1. manganese(II) selenide (P6_3/mmc): PBE atomic volume 19.1 Å³ per atom [experiment: MnSe (P63mc): volume = 24.70 Å³/atom (diffraction)]
2. ZrS2 (P42/nmc): r2SCAN atomic volume 20.8 Å³ per atom
3. AgNiSn2 (P-3m1): PBE atomic volume 20.4 Å³ per atom
4. BST 50/50 (Pm), at 6 GPa: vdW-DF-C09 atomic volume 11.9 Å³ per atom
5. TaVO5 (I4mm): PBEsol atomic volume 17.0 Å³ per atom [experiment: TaVO5 (Pnma): volume = 16.19 Å³/atom (diffraction)]
6. niobium monophosphide (Fm-3m): revPBE atomic volume 16.5 Å³ per atom
7. Sr2ZrTiO6 (Amm2): PBE atomic volume 13.4 Å³ per atom
8. dipotassium telluride (P6_3/mmc): PBEsol atomic volume 36.4 Å³ per atom [experiment: K2Te (Fm-3m): volume = 46.50 Å³/atom (diffraction)]
9. RuPtNiSi6 (P3m1): PET-OMat-S (machine-learned potential) atomic volume 15.0 Å³ per atom
10. In5AlN6 (P31m): PBEsol atomic volume 14.5 Å³ per atom
11. MoZr2TiSi8 (Amm2): PET-OMAD-S (machine-learned potential) atomic volume 15.0 Å³ per atom
12. cubic rubidium hexabromostannate(IV), +3% biaxial strain in the (110) plane: PET-OMat-S+D3(BJ) (machine-learned potential) atomic volume 35.6 Å³ per atom